Calculated properties

## YAlSi [Cmcm, orthorhombic]
PBEsol, at 300 K with vibrations results
V(300 K) from PBEsol including phonons: 19.38 A^3/atom
lab value: volume = 19.57 Å³/atom (diffraction)

## CaZn [Pm-3m, cubic]
PBEsol, at 300 K with vibrations results
V(300 K) from PBEsol including phonons: 24.07 A^3/atom